DFT results

Calculations on AlPt2In in Cmcm, orthorhombic with DFT-r2SCAN yield a volume of 18 Å³/atom. With DFT-PBEsol, we obtain for HgInI in F-43m, cubic (remark: without LO-TO splitting) a highest zone-center phonon frequency of 73 cm-1. With DFT-r2SCAN, we obtain for calcium pyroniobate in C2/m, monoclinic (remark: doubtful) a hole mass (harmonic mean over directions) of 1.913 m_e. Calculations on SnSiSSe3 in P3m1, trigonal with rVV10 yield a volume of 24 Å³/atom. Calculations on CsAgAsCl6 in C2, monoclinic with DFT-r2SCAN yield a lowest optical phonon at the zone centre (negative if imaginary) of 23.56 cm⁻¹. Calculations on Na2HgSe2 in I4/mmm (-0.8% biaxial strain in the (001) plane) with evGW0@PBEsol yield a calculated smallest direct gap of 3.054 eV. With MACE-MPA-0+D3(BJ) (machine-learned potential), we obtain for YGaCO in P63mc, hexagonal an elastic constant C44 of 58.41 GPa, a Poisson's ratio (Hill average) of 0.290, a longitudinal speed of sound in a polycrystal of 6.441 km/s, a transverse speed of sound in a polycrystal of 3.504 km/s and an elastic Debye temperature of 490.0 K. With PET-MAD-S 1.6 (machine-learned potential), we obtain for GaAl4BN6 in Cm, monoclinic a volume of 10 Å³/atom. Calculations on Pd2CuSn4 in R-3m (+3.6% shear strain between [0001] and [1-100]) with DFT-r2SCAN (remark: without LO-TO splitting) yield a highest zone-center phonon frequency of 214 cm-1. With DFT-r2SCAN, we obtain for Zr4AuGe in I422 a resistivity from phonons at 300 K (in the basal plane) of 148.1 μΩ cm, a resistivity from phonons at 300 K (along c) of 86.64 μΩ cm, an electron-phonon coupling constant λ of 1.061 and an electrons' mean free path at 300 K of 1.511 nm. Calculations on LaNiGa in P4/nmm, tetragonal with DFT (LDA) yield a density of states within about 0.2 eV of the Fermi level of 0.645 states/eV per atom. Calculations on Hf2Pt2GaSb in I-42d, tetragonal with DFT-r2SCAN yield a formation energy of -1.1 eV/atom. With r2SCAN+rVV10+SOC, we obtain for Zr3Au2Cd in P4/mmm, tetragonal a formation energy of -0.4 eV/atom. Calculations on Ba2Zn2O2SeTe in P3m1, trigonal with r2SCAN+D3(BJ) yield a static dielectric constant of 11. Calculations on Heusler TaRu2Al in Fm-3m with DFT (LDA) yield a formation energy of -0.7 eV/atom. Calculations on InGaAl2Sb4 in P-4m2, tetragonal (2 GPa) with DFT-r2SCAN (remark: without LO-TO splitting) yield a highest zone-center phonon frequency of 341 cm-1. With DFT (LDA), we obtain for Pb7SnTe8 in Fm-3m, cubic a calculated band gap of 0.4 eV. With DFT (LDA), we obtain for ZrIr2Ni in P4/mmm, tetragonal a calculated band gap of 0.0 eV. With DFT-r2SCAN, we obtain for TlHfS2Cl in P21/m, monoclinic (uniaxially strained by +1.5% along [010]) (remark: without LO-TO splitting) a highest zone-center phonon frequency of 332 cm-1. Calculations on SrCdWMoO8 in I-4, tetragonal with PET-OMat-S (machine-learned potential) (remark: without LO-TO splitting) yield a highest zone-center phonon frequency of 842 cm-1. Calculations on AgSnSb in F-43m, cubic with DFT-r2SCAN yield a volume of 26 Å³/atom. As measured, SrSi2 (P4332) has a band gap of 0.04 eV (polycrystal, electrical transport). With DFT-HSE06, we obtain for strontium disilicide in Pnma, orthorhombic a calculated band gap of 1.2 eV. With DFT-r2SCAN, we obtain for Cu3AuN in Pm-3m, cubic an electron-phonon coupling constant λ of 0.254 and an electrons' mean free path at 300 K of 11.58 nm. Calculations on RbLiCdF6 in P312, trigonal with vdW-DF-C09 yield a volume of 17 Å³/atom.